Computed values

Within MPB, on r2SCAN with the gap of HSE06, zincblende magnesium selenide is found to have a shortest wavelength at which a waveguide's dispersion is anomalous of 767 nm.
The (112) surface of Zr3GeO8 (I-42m) was studied in r2SCAN+rVV10, where its surface energy equals 1.75 J/m².
Within AMSET without the carriers' screening of phonons (r2SCAN's bands fitted to HSE06's, without spin-orbit coupling), zincblende indium phosphide (temperature: 600, bands: hse06, carriers: holes, doping: 19) is found to have a Seebeck coefficient with 10¹⁹ holes per cm³ at 600 K by AMSET of 439 μV/K, a peak power factor with holes at 600 K by AMSET of 43.8 μW/(cm K²), a peak power factor with holes at 600 K by AMSET along the best axis of 43.8 μW/(cm K²), a ratio of the best axis's peak power factor with holes at 600 K by AMSET to the worst axis's at that doping of 1.0 and a peak figure of merit with holes at 600 K for an assumed lattice of 1.24.
Within r2SCAN+rVV10, a (102)-oriented Ag2MgSiTe4 surface (No. 82) is found to have a surface energy of 0.46 J/m².
Zr2ZnN (No. 63) was studied in G₀W₀@r2SCAN, where its lifetime of electrons at 2 eV by G0W0 equals 6.2 fs, its inelastic mean free path of electrons at 2 eV by G0W0 equals 2.4 nm, its inelastic mean free path of electrons at 5 eV by G0W0 equals 0.5 nm, its lifetime of holes at 2 eV by G0W0 equals 4.2 fs and its inelastic mean free path of holes at 2 eV by G0W0 equals 1.4 nm.
Within r2SCAN, PdCd2In (No. 216) is found to have a spin polarisation of the current, negative for the minority spin of 0.00 %, a lowest plasma frequency of any direction of 7.47 eV, a highest plasma frequency of any direction of 7.47 eV, a resistivity times mean free path of 12.0 10⁻¹⁶ Ω m², a resistivity times mean free path, along the best axis of 12.0 10⁻¹⁶ Ω m² and a resistivity times mean free path, along the worst axis of 12.0 10⁻¹⁶ Ω m².
Ru8Ir (No. 139) was studied in r2SCAN, where its formation energy equals 0.44 eV per atom.
Mg2Sn3O8 (No. 186) was studied in HSE06, where its volume equals 12.1 Å³ per atom.
Within HSE06, GdMoO5 (No. 14) is found to have a theoretical least direct gap of 3.88 eV.
Within HSE06, Ca2AlCrO5 (No. 46) is found to have a theoretical least direct gap of 4.51 eV.
Within r2SCAN+rVV10, a (131)-oriented SrYGa3O7 surface (No. 35) is found to have a surface energy of 1.23 J/m².
Within r2SCAN+rVV10, Ga4Te3S (No. 186) is found to have a formation energy of -0.45 eV per atom.
Within strained cells' levels (r2SCAN, without spin-orbit coupling), Zn2TeSe (No. 122) is found to have a holes' deformation potential of 1.9 eV.
Within r2SCAN+rVV10, TiSn2O6 (No. 136) is found to have a density of 6.14 g/cm³, an energy above competing phases of 31 meV/atom and a cohesive energy of 5.61 eV/atom.
Within r2SCAN, a (131)-oriented SrAg4Si2 surface (No. 65) is found to have a work function of 4.01 eV.
Ti2TaSn (Fm-3m) was studied in r2SCAN, where its volume equals 17.8 Å³ per atom.
RuBe2 (No. 194) was studied in r2SCAN, where its formation energy equals -0.34 eV per atom.
Within HSE06, K2NaInAs2 (No. 72) is found to have a theoretical least direct gap of 1.42 eV.
Ta2W3Re2 (I4/mmm) (spin-orbit: if heavy) was studied in the bands' velocities (r2SCAN, with PBEsol's spin-orbit correction), where its plasma energy in r2SCAN, with any correction for spin-orbit coupling equals 4.06 eV.
C14 Laves phase TaFe2 was studied in r2SCAN, where its largest atomic moment equals 2.55 μB, its magnetisation equals 1.24 T, its size of the spin polarisation at Fermi level equals 36 % and its lead of parallel spins over the best other order equals 43 meV per magnetic atom.
Within r2SCAN+U, at 300 K with vibrations, Ni2V2O7 (P21/c) is found to have a volume at 300 K with vibrations by r2SCAN+U of 11.47 Å³ per atom. Experimentally, it has a volume of 11.33 Å³/atom (diffraction).
Within r2SCAN, LaAgSe2 (P21/c) is found to have a magnetic moment of 0.00 μB per atom.
a (001)-oriented SrLa2O4 surface (No. 62) was studied in r2SCAN, where its ionization energy equals 5.32 eV.
Within a model fitted to full electron-phonon transport (PBEsol, on bands fitted to HSE06's), 2H-tungsten disulfide (No. 194) (carriers: both) is found to have a best power factor with holes, as a mean over directions, by a model fitted to full matrix elements of 37 μW/(cm K²).
a (111)-oriented antiperovskite Ti3TlC surface was studied in r2SCAN, where its work function equals 4.49 eV.
Within r2SCAN, a (10-11)-oriented 12R-Ba4ZrRu3O12 surface is found to have a surface energy of 1.31 J/m².
CaAg2SiSe4 (No. 23) was studied in r2SCAN+rVV10, where its bulk modulus equals 44 GPa.
Within r2SCAN, W2AlB2 (No. 65) is found to have a theoretical band gap of 0.00 eV.
Sc7In3N2 (No. 139) was studied in r2SCAN, where its bulk modulus equals 93 GPa.
Mg2SnSiN4 (No. 82) was studied in HSE06, where its theoretical band gap equals 3.42 eV.
Within r2SCAN, Ag2BeGeO4 (No. 7) is found to have a formation energy of -1.46 eV per atom.
Within r2SCAN, Ti5Si3N (P63/mcm) is found to have a theoretical band gap of 0.00 eV.